Calculated properties

Crystal, Symmetry, System, Functional, Remark, Cell volume per atom [Å^3/atom], experiment
Mo5Ta3, No. 47, +3% (010) biaxial strain, r2SCAN meta-GGA, -, 17.0, -
Ni5Pd3Si8, No. 8, -, DFT (PBE), -, 13.3, -
CoFeSi6P6, No. 4, -, DFT (PBE), -, 15.6, -
Mo4SSe7, Cm, -, r2SCAN+rVV10, -, 20.4, -
ZnNiO2, No. 8, -, DFT (PBEsol), not the ground state, 11.3, -
AlScTe2H2, No. 25, under 4 GPa pressure, DFT (PBE), -, 16.9, -
Ga3In3NAs5, No. 6, -, DFT-LDA, -, 22.5, -
ZnHgSeTe, No. 160, -, MACE-MPA-0+D3(BJ) (machine-learned potential), -, 28.9, -
Ga3AlAs3Sb, Amm2, -, PET-OMAD-S+D3(BJ) (machine-learned potential), -, 23.4, -
zinc-blende hafnium(IV) carbide, No. 216, +1.5% [001] uniaxial strain, DFT (PBE), -, 16.1, -
CdMgS2, No. 166, -0.8% [11-20] uniaxial strain, PBE+D4, -, 18.7, -
Zn5S2Se2Te, No. 160, +2.4% (10-10) biaxial strain, DFT (PBE), -, 24.0, -
lithium hexafluorophosphate, No. 148, +3% (0001) biaxial strain, DFT (PBE), -, 12.4, -
Al2GaInO6, No. 8, -, r2SCAN meta-GGA, -, 10.9, -
AlTi3B, No. 221, -1.2% [110] uniaxial strain, DFT (PBE), -, 15.5, -
t-platinum dibismuthide, -, -3% (0001) biaxial strain, PET-OMat-S (machine-learned potential), -, 26.9, unstrained PtBi2 (Pa-3): volume = 25.08 Å³/atom (diffraction)
BaMgAgN, F-43m, -, DFT (PBEsol), -, 20.8, -
PtCoFe2, No. 38, +1.5% [001] uniaxial strain, EAM (force field), -, 11.9, -
KCsNO8I, No. 119, -1.2% [110] uniaxial strain, PET-MAD-S 1.6 (machine-learned potential), -, 18.3, -
Sn3C2Ge, No. 156, -, rVV10, -, 20.8, -
LuLaCO, No. 160, -1.5% [0001] uniaxial strain, SevenNet-0 (machine-learned potential), -, 16.5, -
TiHf4C5, No. 71, -1.6% (100) biaxial strain, MACE-MPA-0 (machine-learned potential), -, 11.9, -
Zr3HfO8, No. 123, under 2.5 GPa pressure, DFT (PBEsol), -, 10.7, -
ZrGeSi, No. 15, -1.2% [001] uniaxial strain, DFT (PBEsol), -, 16.8, -
VNiNaO4, No. 63, -, DFT (PBEsol), -, 11.3, -
WSSe, No. 160, -, PET-OMat-S+D3(BJ) (machine-learned potential), -, 18.7, -
NbW7, No. 115, -, PET-MAD-S 1.6 (machine-learned potential), -, 16.4, -
BiRbCs2F6, No. 225, -, DFT-LDA, -, 21.8, volume = 22.96 Å³/atom (diffraction)
V2HgP4O14, No. 2, -, PBEsol+U, doubtful, 11.9, volume = 12.29 Å³/atom (diffraction)
ZnMgSe2, No. 156, -, MACE-MPA-0 (machine-learned potential), -, 25.5, -
TiZrCa2O6, No. 99, -, DFT (PBEsol), -, 13.0, -
SnSi3C4, No. 25, -, DFT (PBEsol), -, 11.6, -